Computed values

| Compound | Symmetry | Case | Theory | Remark | Result | expt. |
|---|---|---|---|---|---|---|
| D024 TiPt3 | P63/mmc | +2% biaxial strain in the (0001) plane, other dimensions held | r²SCAN-L | doubtful: the average over energy may be far from the value at the Fermi level itself, and can even change the other way | density of states within about 0.4 eV of the Fermi energy 0.608 states/eV per atom | - |
| SnPt3S4Se4 | P3m1, no. 156 | at 1 GPa | r²SCAN+D3(BJ) | - | atomic volume 20.4 Å³ per atom | - |
| ordered SnSe0.5Te0.5 | - | sheet | PBEsol | - | directionally averaged hole effective mass (harmonic mean) 0.086 m_e | - |
| MnRu2Li | Fm-3m, no. 225 | - | r2SCAN | not the ground state; doubtful | Debye temperature Θ_D from the average sound velocity 258.8 K | - |
| NaLiV2Se3S | C2/m, no. 12 | +1.5% biaxial strain in the (001) plane | PBEsol | doubtful: the gap is so narrow that the bands may be inverted | directionally averaged hole effective mass (harmonic mean) 1.213 m_e | - |
| Cu3Co4Ni5 | Pmm2, no. 25 | - | LDA | doubtful: it includes the strain energy of another functional's geometry | formation energy from the elements 0.11 eV/atom | - |
| AcCd2BiO6 | R3 | -2.4% biaxial strain in the (0001) plane | MACE-MPA-0 (machine-learned potential) | - | elastic strain energy 10.99 meV per atom; average in-plane stress (tensile positive) -4.672 GPa | - |
| Mn2Fe9Co | P-6m2, no. 187 | - | PET-OMat-S (machine-learned potential) | - | isotropic shear modulus μ (Hill approximation) 127.7 GPa; E_VRH 306.8 GPa; elastic constant C11 363.4 GPa; elastic constant C12 96.56 GPa; elastic constant C13 61.67 GPa; elastic constant C33 375.4 GPa | - |
| TiPt7 | Fm-3m, no. 225 | - | PET-OMat-S (machine-learned potential) | - | isotropic shear modulus μ (Hill approximation) 67.87 GPa; E_VRH 185.5 GPa; elastic constant C11 292.7 GPa; elastic constant C12 202.1 GPa; elastic constant C44 89.01 GPa; polycrystalline Poisson's ratio ν (Hill average) 0.367 | - |
| C8H32N4O16P4 | I-4, no. 82 | - | r²SCAN+D3(BJ) | - | unit-cell parameter a 10.52 Å; unit-cell edge length c 10.02 Å; calculated density 1.690 g/cc; ⟨d_NN⟩ 1.170 Å; minimum first-shell distance around N 1.033 Å; longest N–neighbour distance in the first coordination sphere 1.042 Å | a = 10.746, c = 10.071 Å (diffraction structure refinement) |
| C20H10N4S2 | P-1, no. 2 | at 1 GPa | r²SCAN+rVV10 | - | atomic volume 10.3 Å³ per atom | - |
| RuFeP4 | P2/m, no. 10 | - | r2SCAN | - | formation energy from the elements -0.54 eV/atom | - |
| Sc2In2P3F3 | C2 | -3% uniaxial strain along [010] | r2SCAN | - | directionally averaged hole effective mass (harmonic mean) 1.493 m_e; elastic strain energy 2.290 meV per atom; uniaxial stress (tension positive) -1.102 GPa | - |
| BaCaAsH | P63mc | - | HSE06 | doubtful | directionally averaged hole effective mass (harmonic mean) 1.611 m_e | - |
| LiCu3 | Pm-3m | on the lattice of AuCu3 | r2SCAN | - | density of states within about 0.2 eV of the Fermi energy 0.325 states/eV per atom; isotropic shear modulus μ (Hill approximation) 26.25 GPa; E_VRH 67.71 GPa; elastic constant C11 71.75 GPa; elastic constant C12 44.69 GPa; elastic constant C44 40.81 GPa | - |
| WNi2 | C2/m, no. 12 | - | vdW-DF-C09 | - | density of states within about 0.2 eV of the Fermi energy 0.869 states/eV per atom | - |
| Ca2Co3P | R-3m, no. 166 | - | PET-OMat-S (machine-learned potential) | - | formation energy from the elements -0.20 eV/atom | - |
| AgMnSi | P4/nmm, no. 129 | - | r2SCAN | - | atomic volume 15.1 Å³ per atom | - |
| C5N4 | R3c, no. 161 | - | HSE06+D3 | - | unit-cell parameter a 8.986 Å; unit-cell edge length c 11.59 Å; calculated density 1.427 g/cc; ⟨d_NN⟩ 1.185 Å; minimum first-shell distance around N 1.147 Å; longest N–neighbour distance in the first coordination sphere 1.148 Å | a = 9.062, c = 11.625 Å |
| C40H24S2 | P-1, no. 2 | - | rVV10 | doubtful | directionally averaged hole effective mass (harmonic mean) 1.192 m_e | - |
| Ge2SiN4 | I-42d, no. 122 | +2% uniaxial strain along [001], other dimensions held | TPSS | - | calculated bandgap energy 2.67 eV | - |
| Ti4PbN2 | Cmcm, no. 63 | - | r2SCAN | - | atomic volume 13.6 Å³ per atom | - |
| ordered Cd0.4Zn0.6Se | I-4m2, no. 119 | +3.6% biaxial strain in the (001) plane | HSE06 | - | unit-cell parameter a 4.288 Å; unit-cell edge length c 28.28 Å; calculated density 5.212 g/cc; ⟨d_NN⟩ 2.555 Å; minimum first-shell distance around Zn 2.512 Å; longest Zn–neighbour distance in the first coordination sphere 2.515 Å | - |
| AgGaOS | P21/c, no. 14 | - | PBEsol | - | optical absorption threshold at 10 per micron 2.781 eV; optical reflectivity at a wavelength of 589 nm 21.22 %; real refractive index (589 nm) 2.687; Im(ñ) at 589 nm 0.221; real refractive index (193 nm) 1.707; Im(ñ) at 193 nm 1.552 | - |